DFT results

When β-FeB (Pnma) is calculated with DFT-PBE, the c33 is 509 GPa, the c44 is 207 GPa and the c66 is 195 GPa.
When PbCrO4 (P21/c) is calculated with BEEF-vdW, the cell parameter a is 6.998 Å, the unit cell dimension b is 7.715 Å, the c-axis length is 8.901 Å and the β is 126.72 deg. Experimentally, it has b = 7.41, c = 6.779 Å (monazite-type monoclinic, 300 K, P21/n setting, powder XRD, on the paper's own axes).
When orthorhombic Co₂Si is calculated with DFT-r2SCAN, the cell parameter a is 4.859 Å, the unit cell dimension b is 3.707 Å and the c-axis length is 6.968 Å. In the lab, it shows a = 4.906, b = 3.729, c = 7.09 Å (powder, Guinier X-ray diffraction, on the paper's own axes).
When spinel CdCr₂S₄ (at the r²SCAN equilibrium geometry) is calculated with G₀W₀@HSE06, the theoretical E_gap is 2.48 eV. In experiments on CdCr2S4 (Fd-3m), the optical gap is 1.6 eV (spinel, 300 K, approximate).
We ran BEEF-vdW on 9R-BaRuO₃ and found that its cell volume per atom is 14.4 Å3/atom. In the lab, BaRuO3 (R-3m) shows a volume of 13.78 Å³/atom (diffraction).
When monoclinic Y₂Mo₄O₁₅ (P2₁/c) (at the r²SCAN equilibrium geometry) is calculated with B3LYP, the theoretical lowest direct bandgap is 5.19 eV.
When CsDyCdSe3 (Cmcm) is calculated with DFT-HSE06 (remark: 4f levels left out), the theoretical lowest direct bandgap is 3.07 eV. As measured, CsDyCdSe3 (Cmcm) has a band gap of 2.51 eV (single crystal, (001) face).
We ran rVV10 on NaCl-type CeS (remark: in its own antiferromagnetic order) and found that its net spin moment is 0.00 μ_B/atom.
When Heusler Pd₂HfAl is calculated with optB86b-vdW, the longitudinal sound speed cl is 4.25 km s⁻¹, the transverse sound velocity is 1.38 km s⁻¹ and the Debye temperature TD is 184 K. In experiments on Pd2HfAl (Fm-3m), the Debye temperature is 177 K (cubic Heusler, calorimetric, heat capacity).
When tetragonal BeI₂ (I4₁/acd) is calculated with revTPSS (remark: it relaxed far from the starting structure), the cell volume per atom is 38.7 Å3/atom. Measurements on it find a volume of 33.01 Å³/atom (diffraction).
When Tl2S (R3) is calculated with r²SCAN, corrected for spin-orbit coupling, the theoretical lowest direct bandgap is 1.18 eV. Measurements on it find a band gap of 1.12 eV (anti-CdI2-type superstructure, optical absorption).
We ran r²SCANh on Tm2ZnS4 (Pnma) (remark: 4f levels left out) and found that its theoretical lowest direct bandgap is 3.38 eV. In the lab, Tm2ZnS4 (Pnma) shows a band gap of 3.6 eV (olivine type).
We ran G0W0 and the Wannier-Mott model, for the lowest exciton, which may be dark or indirect on tetragonal Ba₃Zr₂S₇ (P4₂/mnm) (geometry: r2SCAN-rVV10) (remark: estimated for the indirect exciton, with the direct one at 1.87 eV, and with the binding by the Wannier–Mott model) and found that its theoretical Eg (optical) is 1.79 eV. When it is measured, the band gap is 1.28 eV (single crystal, 295 K, photoluminescence peak).
When Rb2Cu2TiS4 (P42/mcm) is calculated with DFT-r2SCAN, the cell parameter a is 5.604 Å and the c-axis length is 13.337 Å. As measured, Rb2Cu2TiS4 (P42/mcm) has a = 5.605, c = 13.154 Å (153 K, diffraction).
We ran vdW-DF2 on TiN and found that its zone-centre transverse optical phonon frequency is 459 cm⁻¹.
When hexagonal Lu₅In₃ (P6₃/mcm) is calculated with PBE0, the E_form is -0.45 eV/atom.
We ran DFT-PBE on cubic TiBr₄ and found that its E_form is -1.24 eV/atom. In the lab, it shows a formation enthalpy of -155 kcal/mol (298 K).
We ran HSE06+D3 on chalcopyrite CuInS₂ (I4̄2d) and found that its cell parameter a is 5.467 Å and its c-axis length is 11.046 Å. As measured, it has a = 5.528, c = 11.08 Å (chalcopyrite, 298 K).
We ran HSEsol on α-BiB3O6 (C2) and found that its theoretical E_gap is 5.34 eV. Experiment gives it a band gap of 4.55 eV (single crystal).
When monoclinic KSi₂P₃ (C2/c) is calculated with PBE0, the theoretical E_gap is 2.36 eV.
We ran DFT-r2SCAN on inverse spinel MgFe₂O₄ (Imma) and found that its bulk modulus is 183 GPa. When MgFe2O4 (spinel, Fd-3m) is measured, the bulk modulus is 170.5 GPa (300 K, powder XRD equation of state).
When sylvanite AgAuTe₄ is calculated with r²SCAN0, the c33 is 78.9 GPa, the c44 is 14.9 GPa and the c66 is 23.6 GPa.
When rock-salt VO (Fm-3m) is calculated with B3LYP, the theoretical lowest direct bandgap is 3.73 eV.
When antifluorite Li₂S is calculated with revPBE+D3, the cell volume per atom is 13.9 Å3/atom. Measurements on Li2S (Fm-3m) find a volume of 15.62 Å³/atom (diffraction).